First-principles data

| formula | symmetry | system | method | remark | result | observed |
|---|---|---|---|---|---|---|
| ordered Sn0.25Si0.25Ge0.5 | P-4m2 | - | GGA-PBEsol | - | average volume per atom 25 Å^3/atom | - |
| GaAl2P2As | Imm2 | neutral O in an interstitial position, 30-atom cell, from the pure elements | GGA-PBE | doubtful: it includes the strain energy of another functional's geometry | defect formation energy -1.6 eV | - |
| MnFe2Ge | R-3m | neutral Ge antisite on the Mn site, 32-atom cell, from the pure elements | PET-OMat-S (machine-learned potential) | - | defect formation energy 0.6 eV | - |
| fluorite-type Al2Cu | Fm-3m | neutral Al-on-Cu antisite, 24-atom cell, Al-rich | r²SCAN | - | defect formation energy 0.7 eV | - |
| Nb2CrMnP2 | Pmn21 | (100)-oriented surface, 3.5 Å film | GGA-PBEsol | - | total magnetic moment per atom 0.1 Bohr magnetons per atom | - |
| CsK4 | C2/m | (010) surface, 7.4 Å film | r²SCAN | - | specific surface energy 0.1 J m⁻² | - |
| Ba5Si3 | P4/ncc | Ga substituting for Si (next to 1 Si), 1 in 12 | r²SCAN | - | a-axis length 8.524 Å; length of lattice vector c 16.58 Å; mean separation between the doped site and its nearest neighbour (NN) 2.489 Å; lattice volume change on a per-atom basis 0.237 % | - |
| hexagonal GaN | - | (10-10)-oriented surface, 11.2 Å film | DFT-LDA | - | electron affinity (EA) 4.5 eV | electron affinity 4.06 eV ((10-10) face, scanning tunnelling spectroscopy in vacuum) |
| LuF3 | P-3m1 | (10-10)-oriented surface, 13.4 Å film | GGA-PBEsol | doubtful: it includes the strain energy of another functional's geometry | specific surface energy 0.3 J m⁻² | - |
| AuSn | - | slab cut parallel to the (10-10) plane, about 8 Å thick, with Cu for the outermost Sn | GGA-PBEsol | - | mean nearest-neighbour distance 2.601 Å; nearest-neighbour distance from a substitution site to the rest of the slab 2.578 Å | - |
| monoclinic WP2 | - | (100)-oriented surface, 11.2 Å film | GGA-PBE | - | work function φ 4.7 eV | - |
| ordered BeSi0.5Ge0.5As2 | I-4 | Si-site Sb, 1 in 5 | GGA-PBE | - | energy of substitution 1.5 eV | - |
| ordered Sn0.2Si0.8C | Imm2 | - | revPBE | - | m_h* (harmonic average over directions) 0.577 m_0 | - |
| AlCl3 | C2/m | two-dimensional crystal, 2 layers | rSCAN | - | electron affinity (EA) 2.2 eV | - |
| AgAl | P-6m2 | Ag-site Pd, 12.5% Pd | r²SCAN | - | average DOS within approximately ±0.4 eV of the Fermi level 0.244 states/eV per atom | - |
| GeSiN2O | - | slab cut parallel to the (100) plane, about 10 Å thick (on the ordered crystal's own axes) | GGA-PBE | - | ionization potential (IP) 6.7 eV | - |